Calculations on trigonal Nb5Ta [P-3m1, No. 164] with LDA (remark: doubtful: it includes the strain energy of another functional's geometry) yield a formation energy from the elements of 0.02 eV atom⁻¹.

Calculations on monoclinic Ag2AsPSe2 [P21/m, No. 11] (1 + 1 superlattice) with PBEsol yield a formation energy from the elements of -0.02 eV atom⁻¹.

With BEEF-vdW, we obtain for orthorhombic ordered CoAl0.5Ga0.5Ge [Pmc21, No. 26] (1 + 1 superlattice) an electronic DOS in a window of about ±0.4 eV centered on the Fermi energy of 0.609 states/eV per atom.

Calculations on rhombohedral NbS2H [R3m, No. 160] with rVV10 yield a volume per atom of 15.5 A^3/atom.

Calculations on L12 Ni3Sn with MS-PBEl yield a calculated band gap of 0.00 eV. Measurements on Ni3Sn (P63/mmc) find a band gap of 0 eV (a metal, no gap).

With r2SCAN, we obtain for cubic LAO a formation energy from the elements of -3.68 eV atom⁻¹. In experiments on La2Al2O6 (R-3c), the formation enthalpy is -3588 kJ/mol (298 K).

Calculations on tetragonal GaAlCoIr2FeMn2 [P-4m2, No. 115] (2 + 2 superlattice) with PET-OMat-S (machine-learned potential) yield an incompressibility of 189 GPa.

With PET-OMAD-S (machine-learned potential), we obtain for cubic Mo4TaTi [F-43m, No. 216] a formation energy from the elements of 0.01 eV atom⁻¹.

Calculations on hexagonal GaZnTi4N2 [P-6m2, No. 187] (1 + 1 superlattice) with PET-OMAD-S (machine-learned potential) yield a modulus of rigidity (Hill average) of 88.06 GPa, a VRH Young's modulus of 219.1 GPa, a max. Γ phonon freq. (computed cell) of 620.1 1/cm, a Voigt-Reuss-Hill Poisson ratio ν_VRH of 0.244, a polycrystalline longitudinal sound velocity of 6.687 km s⁻¹ and a speed of sound (shear waves, polycrystal) of 3.891 km s⁻¹.

Calculations on monoclinic AuAgV [Cm, No. 8] (1 + 1 superlattice) with HSE06 yield a calculated band gap of 0.00 eV.

Calculations on cubic FeVMnSi [F-43m, No. 216] (1 + 1 superlattice) with PBEsol+DMFT (remark: not the ground state) yield a long-time d-shell moment in the paramagnet (maximum over sites) of 1.964 μB and a largest instantaneous d-shell magnetic moment of 2.347 μB.

With rev-vdW-DF2, we obtain for rhombohedral NbSeS [R3m, No. 160] (1 + 1 superlattice) a C33 of 55.05 GPa, a C44 of 11.22 GPa and a Voigt-Reuss-Hill Poisson ratio ν_VRH of 0.265.

With Stillinger-Weber (force field), we obtain for tetragonal ordered ZnTe0.5Se0.5 [I-42d, No. 122] an incompressibility of 75 GPa.

With LDA, we obtain for tetragonal AgTa3 [P4/mmm, No. 123] a formation energy from the elements of 0.17 eV atom⁻¹.

With HSE06, we obtain for bct tin [I4/mmm, No. 139] an electronic DOS in a window of about ±0.4 eV centered on the Fermi energy of 0.471 states/eV per atom.

With PBEsol, we obtain for tetragonal AuPtTaMg [P4/mmm, No. 123] (2 + 2 superlattice) an electronic DOS in a window of about ±0.4 eV centered on the Fermi energy of 0.542 states/eV per atom.

With PBEsol, we obtain for EuZnGe [P63/mmc] an electronic DOS in a window of about ±0.4 eV centered on the Fermi energy of 2.338 states/eV per atom, a spin polarization P close to the Fermi level of 91.97 % and a largest local spin magnetic moment μ_spin of 6.527 μB.

With r2SCAN, we obtain for monoclinic ordered RbAlAs0.5P0.5 [P2/c, No. 13] (2 + 2 superlattice) a formation energy from the elements of -0.58 eV atom⁻¹.

Calculations on orthorhombic RhTa [Pmma, No. 51] with r2SCAN yield a lattice parameter along the a axis of 4.599 Å, a lattice parameter b of 2.818 Å, a c-axis lattice parameter of 4.852 Å, a calculated density of 14.99 g cm⁻³, an average nearest-neighbor distance of 2.743 Å and an average nearest-neighbor distance around Rh (CN = 12) of 2.813 Å.

Calculations on Ta5V5Cu2 [Pmmm] (1 + 1 superlattice) with r2SCAN+SOC (remark: doubtful: it includes the strain energy of another functional's geometry) yield a formation energy from the elements of 0.13 eV atom⁻¹.

With HSE06, we obtain for Pd2AlGa [P4/mmm] (2 + 2 superlattice) a calculated band gap of 0.00 eV.

Calculations on monoclinic ordered Zn0.5Cd0.5SbP [Pm, No. 6] (2 + 2 superlattice) with HSE06 yield an electronic DOS in a window of about ±0.4 eV centered on the Fermi energy of 0.283 states/eV per atom.

With HSE06, we obtain for monoclinic TaTiCN [C2/m, No. 12] an electronic DOS in a window of about ±0.4 eV centered on the Fermi energy of 0.295 states/eV per atom.

With PET-OMAD-S (machine-learned potential), we obtain for trigonal ordered K0.5Na0.5CuTe0.5Se0.5 [P-3m1, No. 164] (2 + 2 superlattice) a C44 of 14.02 GPa, a Voigt-Reuss-Hill Poisson ratio ν_VRH of 0.253, a polycrystalline longitudinal sound velocity of 3.732 km s⁻¹, a speed of sound (shear waves, polycrystal) of 2.146 km s⁻¹ and a Debye temperature from elastic constants of 247.3 K.